Computed values

When Bi2O3 (β, tetragonal, P-421c) is measured, the band gap is 2.58 eV.
Task: estimate the HSE result for Bi2O3 (bismuth(III) oxide) in No. 15.
Answer: calculated least direct gap 3.29 eV

Task: estimate the HSE result for LiSiON in No. 160.
Answer: formation energy -1.84 eV per atom

Q: What does HSE give for TlBa2NbO6 in Fm-3m?
A: The calculated band gap is 3.82 eV.

Q: What does HSE give for SrCaSn2N4 in No. 166?
A: The calculated least direct gap is 2.54 eV.

Task: estimate the r2SCAN+rVV10 result for GaSCl in Pca21.
Answer: magnetic moment 0.00 μB per atom

Q: What does r²SCAN give for ZrMoPd6 in P4/mmm?
A: The formation energy is -0.42 eV per atom.

Task: estimate the r²SCAN result for SrMgBi in No. 139 (spin-unpolarized).
Answer: formation energy -0.74 eV per atom

In experiments on SrHfO3 (Pnma), the formation enthalpy is -1784 kJ/mol (298 K, Kubaschewski's thermochemical tables).
Task: estimate the GGA-PBE result for orthorhombic strontium hafnate in No. 62.
Answer: formation energy -3.33 eV per atom

Q: What does HSE give for Ar3Rb2K4Te3 in No. 139?
A: The calculated band gap is 3.20 eV.

Task: estimate the r²SCAN result for KTi4C2O3 in No. 166.
Answer: volume 10.9 Å³ per atom

Task: estimate the r2SCAN+rVV10 result for BaSb in No. 71.
Answer: calculated least direct gap 0.79 eV

Q: What does r²SCAN give for ScCo3B2 in P6/mmm?
A: The formation energy is -0.46 eV per atom.